Cu2MoO4(SeO3) (P21/c): calculated and measured properties

Density. In the lab it is 4.607 g/cm³ (calculated from unit cell, X-ray). Calculations give 4.69 g/cm³ with r²SCAN+U+rVV10 and 4.71 g/cm³ with r²SCAN+rVV10.

Volume. Measurements give 13.56 Å³/atom (293 K, diffraction). Calculations give 13.33 Å³/atom with r²SCAN+U+rVV10 and 13.28 Å³/atom with r²SCAN+rVV10.